CaAuAs [P-6m2, hexagonal] by PBEsol+D3(BJ) → average volume per atom 21.2 Å^3/atom
Ti7W5 [Cmmm, orthorhombic], +1.5% biaxial strain in the (001) plane by PET-MAD-S 1.6 (machine-learned potential) → average volume per atom 16.7 Å^3/atom
AlB2-type zirconium boride, -3% uniaxial strain along [1-100] by DFT-HSE06 → average volume per atom 9.9 Å^3/atom; vs expt.: unstrained ZrB2 (P6/mmm): volume = 10.18 Å³/atom (diffraction)
Ta5CN4 [R-3m, rhombohedral], at 3 GPa by DFT-PBEsol → average volume per atom 10.5 Å^3/atom
HfIr5Al4 [P4/mmm, tetragonal] by DFT-PBEsol → average volume per atom 14.1 Å^3/atom
NbSnS4 [Pmmn, orthorhombic] by rev-vdW-DF2 → average volume per atom 21.5 Å^3/atom
YHg2Al2 [I4/mmm, tetragonal] by DFT-r2SCAN → average volume per atom 21.3 Å^3/atom
CaAg2Ge2 [I4/mmm, tetragonal] by TM → average volume per atom 19.8 Å^3/atom; vs expt.: volume = 20.49 Å³/atom (diffraction)
Sc3FeO6 [Cmc21], spins ferromagnetic by DFT-PBEsol → average volume per atom 10.9 Å^3/atom
Bi6O8S [R-3, rhombohedral] by DFT-PBEsol → average volume per atom 17.4 Å^3/atom
FeCuSbAsSe6 [R3] by DFT-PBEsol → average volume per atom 21.4 Å^3/atom
Bi8Te3 [R-3m, rhombohedral], at 6 GPa by PET-OMAD-S (machine-learned potential) → average volume per atom 30.2 Å^3/atom